We ran PET-OMAD-S (machine-learned potential) on orthorhombic SrSn₂Se₃ (space group Pmc2₁) and found that its Hill shear modulus is 20.12 GPa, its VRH Young's modulus is 51.42 GPa, its Voigt-Reuss-Hill Poisson ratio ν_VRH is 0.278, its polycrystalline longitudinal sound velocity is 3.385 km/s, its transverse elastic wave velocity in the polycrystal is 1.877 km/s and its elastic Debye temperature θD is 206.9 K. We ran r2SCAN on the (100) face of orthorhombic Cs₂PdS₂ (space group Cmc2₁) (3.7 Å thick film) and found that its electron affinity is 2.7 eV. We ran PBEsol+DMFT on the (110) face of cubic Ti₂CrIr (space group Fm3̄m) (8.6 Å thick film) and found that its largest screened d-shell local moment in the paramagnetic phase is 3.762 μB and its max. d-shell μ_inst is 3.957 μB. When orthorhombic Ni₂In₃Sb (space group Fmm2) is calculated with HSE06, the DOS within ~0.4 eV of EF is 0.364 states/eV per atom. When the In_{Pt} defect in trigonal Pt₂Al₃ (space group P3̄m1) (5.56% In-doped) is calculated with r2SCAN, the lattice parameter along the a axis is 4.244 Å, the c is 5.188 Å, the doped-site bond distance d_avg, averaged over the 11 nearest neighbours is 2.835 Å and the ΔV/V (per-atom volumes) is 1.539 %. We ran PBEsol on the Hf_{W} defect in cubic WMnRu₂ (space group Fm3̄m) (1 out of 8) and found that its lattice parameter along the a axis is 6.084 Å, its doped-site bond distance d_avg, averaged over the 8 nearest neighbours is 2.687 Å and its ΔV/V (per-atom volumes) is 0.758 %. When an isolated sheet of rhombohedral SnGeO₃ (space group R3̄) (1-layer-thick film) is calculated with r²SCAN+rVV10, the electron affinity is 1.7 eV. We ran r2SCAN on monoclinic HfTi₂VO₈ (space group Cm) and found that its lattice parameter along the a axis is 12.34 Å, its b-axis length is 3.822 Å and its c is 6.598 Å. We ran PBEsol on monoclinic Pt₂Ni₈Ga (space group C2/m) and found that its net magnetic moment μ is 0.3 μB/atom. When the Mn_{Ga}⁰ defect in tetragonal MnGaAl (space group P4₂/mmc) (supercell size: 24 atoms) is calculated with r2SCAN, the mean outward NN displacement Δr around the defect is 0.018 Å and the max. displacement of host atoms is 0.129 Å. We ran MACE-MPA-0 (machine-learned potential) on tetragonal Fe₄Ni₅ (space group I4/mmm) and found that its V/N is 11 A^3/atom. We ran LDA on an isolated sheet of GaAlS₃ and found that its electron affinity is 4.0 eV. We ran HSE06 on triclinic TaNb₃Sn₂O₁₂ (space group P1) and found that its alloy formation enthalpy from the C2/c parent compounds Ta₂SnO₆ and Nb₂SnO₆ is 0.130 meV/atom. When orthorhombic InAlS₃ (space group Cmc2₁) is calculated with rVV10, the V/N is 23 A^3/atom. We ran rev-vdW-DF2 on trigonal Hf₃Zr₂Se₇Te₃ (space group P3m1) and found that its DOS within ~0.4 eV of EF is 0.222 states/eV per atom. When Ge substituting for Ga in Pt2AgGa (space group P4/mmm) (1 in 8) is calculated with HSE06, the substitution energy E_sub is 0.9 eV. When rhombohedral SrAg₂Zn (space group R3m) is calculated with HSE06, the DOS within ~0.4 eV of EF is 0.366 states/eV per atom. We ran HSE06 on the V_{Nb}⁰ defect in tetragonal SrTi₂Nb₂O₆ (space group P4/mmm) (supercell size: 33 atoms) and found that its calculated energy of the lowest unoccupied state relative to the highest occupied state is 0.000 eV. When the Zr_{Sn}⁰ defect (site 2 of 2) in monoclinic Hf₂ZrSn₂S₁₀ (space group Cm) (30-atom host supercell, chemical potentials taken from the elemental phases) is calculated with rVV10 (remark: doubtful: it relaxed to a cell whose proportions differ from the given one's by over 8%), the formation enthalpy is -3.8 eV. We ran r²SCAN+SOC on the (001) face of tetragonal PtCu₂ (space group I4₁/amd) (11.1 Å thick film) and found that its calculated band gap Eg is 0.0 eV. When Fe2Ga3 (space group P-3m1) is calculated with HSE06, the net magnetic moment μ is 1.0 μB/atom. We ran HSE12 on orthorhombic Mg₂Rh (space group Cmcm) and found that its DOS within ~0.4 eV of EF is 0.218 states/eV per atom. When the (10-10) surface of Pt3Pd2Cu (space group P-3m1) (7.1 Å film) is calculated with LDA, the E_vac − EF is 5.6 eV. When the Ge_{Sb} defect in rhombohedral Ti₆CSb (space group R3̄) (1 out of 4) is calculated with r2SCAN, the DOS within ~0.4 eV of EF is 0.722 states/eV per atom. When NbTeSe (space group Cm) is calculated with HSE06+D3(BJ) (remark: doubtful: this method may have relaxed the cell to another structure than the given one), the formation enthalpy is -0.7 eV/atom. We ran PBEsol on the (001) face of wolframite-type MgWO₄ (9.9 Å thick film) and found that its valence band maximum below the vacuum level is 7.2 eV. In experiments on Cu2SiS3 (Cc), the band gap is 2.56 eV (powder). When orthorhombic Cu₂SiS₃ (space group Fdd2) is calculated with HSE06, the calculated Eg^dir is 2.179 eV. When the Br_{I} defect in a sheet of ZrS₂I₂ (1 out of 12) is calculated with HSE06, the valence band maximum below the vacuum level is 6.7 eV. When the (001) face of monoclinic KFeCl₄ (space group P2₁/c) (4.9 Å thick film) is calculated with HSEsol, the maximum site-projected spin moment is 4.010 μB. We ran LDA on the Se_{S}⁰ defect (next to 2 Hf and 1 Ti) in a sheet of Hf₂TiS₄Se₂ (supercell size: 27 atoms) and found that its calculated largest gap near EF is 0.206 eV and its calculated energy of the lowest unoccupied state relative to the highest occupied state is 0.206 eV. We ran sX-LDA on B substituting for C in LiCoC4O4 (space group P-43m) (25% B) and found that its calculated energy of the lowest unoccupied state relative to the highest occupied state is 1.809 eV, its total spin magnetic moment of the cell is 1 μB and its maximum site-projected spin moment is 1.912 μB. We ran r2SCAN on the Zn_{Te}⁰ defect (site 2 of 5) in monoclinic Zn₆SeTe₅ (space group Pm) (supercell size: 24 atoms) and found that its mean outward NN displacement Δr around the defect is -0.155 Å and its max. displacement of host atoms is 0.838 Å.